1. NiSc2O4 in I4/mmm: r²SCAN+rVV10 calculated band gap Eg 0.00 eV
2. AgCu5I6 in Pm, +1.5% uniaxial strain along [010]: SevenNet-l3i5 (machine-learned potential) volume 29.2 A^3/atom
3. rock-salt ZnO in Fm-3m: LDA Hill shear modulus 75.39 GPa, modulus of elasticity (Hill average) 201.7 GPa, relative energy vs. the wurtzite polymorph 108.3 meV atom⁻¹; vs experiment: ZnO (P63mc): Young's modulus 123.5 GPa (polycrystal, 298 K); ZnO (hexagonal, P63mc): shear modulus 45 GPa (293 K, polycrystal average from single-crystal data)
4. ZnCdSeTe in P3m1, +2% biaxial strain in the (11-20) plane: PBEsol volume 28.7 A^3/atom
5. Al3B5As8 in Cm, +1% biaxial strain in the (010) plane: r2SCAN volume 17.7 A^3/atom
6. cubic perovskite BaTiO3: SCAN volume 12.8 A^3/atom; vs experiment: volume 12.86 Å³/atom (diffraction)
7. NbO2 in I4_1/amd, under uniaxial strain of -1% in the [110] direction: r2SCAN mean transverse strain ε_trans 0.359 %
8. Li2AgAl in F-43m: PBEsol average DOS within approximately ±0.2 eV of the Fermi level 0.321 states/eV per atom, average Fermi velocity 9.987 10⁵ m/s